Simulation summary

CsTlClI (P4mm) by PET-OMat-S (machine-learned potential) -> V/N 48 Å3/atom
hexagonal GaP by GFN1-xTB (tight binding) -> V/N 23 Å3/atom; vs experimental value: GaP (F-43m): volume 20.24 Å³/atom (diffraction)
monoclinic In₄Al₄S₃Se₅ (No. 6) by LDA -> V/N 25 Å3/atom
monoclinic TaWCN (No. 8) by MACE-MPA-0 (machine-learned potential) -> V/N 11 Å3/atom
diaspore (HAlO2) (Pnma) by PBEsol -> V/N 7 Å3/atom; vs experimental value: volume 7.37 Å³/atom (diffraction)
tetragonal Ag₂BrCl (No. 123) by PET-OMAD-S+D3(BJ) (machine-learned potential) -> V/N 21 Å3/atom
tetragonal Co₂NiSi₆ (No. 139) by SevenNet-l3i5 (machine-learned potential) -> V/N 13 Å3/atom
orthorhombic Ta₂TiGe₂Si₄ (No. 21) by PBE -> V/N 15 Å3/atom
YCI (C2/m) by optB88-vdW -> V/N 25 Å3/atom; vs experimental value: volume 24.03 Å³/atom (diffraction)
tetragonal HgMg₄Te₅ (No. 82) by PBEsol -> V/N 34 Å3/atom
K2ZnCdO3 (P21) by PBE+D3(BJ) -> V/N 17 Å3/atom
trigonal In₉Al₂GaN₁₂ (No. 157) by PET-OMat-S (machine-learned potential) -> V/N 15 Å3/atom
tetragonal HfTiNbN₃ (No. 107) by PET-OMat-S (machine-learned potential) -> V/N 11 Å3/atom
tetragonal Bi₂O₂Se (No. 139) by LDA -> V/N 18 Å3/atom; vs experimental value: volume 18.49 Å³/atom (diffraction)
orthorhombic PtNiGeSi (No. 25) by PBEsol -> V/N 14 Å3/atom
tetragonal Cd₃Hg₂SeTe₄ (No. 119) by PBEsol -> V/N 33 Å3/atom